vdW-DF2 run on Nd4InSbS9 (P4_32_12) finished: mean atomic volume = 26.4 A^3/atom [expt.: volume = 23.53 Å³/atom (293 K, diffraction)]
r2SCAN+D4 run on YAG (Y3Al5O12) (Ia-3d) finished: mean atomic volume = 10.8 A^3/atom [expt.: volume = 10.80 Å³/atom (293 K, diffraction)]
PBEsol run on Bi6Cu3S10I (Pnma) finished: mean atomic volume = 23.1 A^3/atom [expt.: volume = 23.98 Å³/atom (296 K, diffraction)]
r2SCAN run on tetragonal CeC2 (I4/mmm) finished: mean atomic volume = 15.5 A^3/atom [expt.: volume = 16.21 Å³/atom (diffraction)]
revPBE+D3 run on MnGa4 (Im-3m) finished: mean atomic volume = 16.9 A^3/atom
RPBE run on cubic Laves phase LuAl2 (Fd-3m) finished: mean atomic volume = 19.9 A^3/atom
vdW-DF3-opt2 run on chalcopyrite CdGeAs2 (I-42d) finished: mean atomic volume = 25.6 A^3/atom
r2SCAN+rVV10 run on cubic CaZrO3 (Pm-3m) finished: mean atomic volume = 13.8 A^3/atom [expt.: volume = 12.99 Å³/atom (diffraction)]
r2SCANh run on spinel Er2CdS4 finished: mean atomic volume = 24.7 A^3/atom [expt.: volume = 24.42 Å³/atom (diffraction)]
AM05 run on In4(P2S6)3 (P21/c) (remark: it relaxed far from the starting structure) finished: mean atomic volume = 37.7 A^3/atom [expt.: volume = 22.39 Å³/atom (diffraction)]
vdW-DF-cx run on Ga4SnSe7 (Pc) finished: mean atomic volume = 26.3 A^3/atom [expt.: volume = 26.25 Å³/atom (293 K, diffraction)]
vdW-DF2 run on tetragonal γ-LiAlO2 finished: mean atomic volume = 10.9 A^3/atom [expt.: volume = 10.52 Å³/atom (diffraction)]
r2SCAN+D4 run on Cu3Au-type PtCu3 finished: mean atomic volume = 12.4 A^3/atom
PBE0 run on Tl2Hg3S4 (C2/c) finished: mean atomic volume = 28.4 A^3/atom [expt.: volume = 25.07 Å³/atom (293 K, diffraction)]
PBE+U run on BiVO2(SeO3)2 (P21/c) (remark: it relaxed far from the starting structure) finished: mean atomic volume = 15.1 A^3/atom [expt.: volume = 13.71 Å³/atom (293 K, diffraction)]
PBE+D3 run on HoRh (Pm-3m) finished: mean atomic volume = 19.1 A^3/atom [expt.: volume = 19.44 Å³/atom (diffraction)]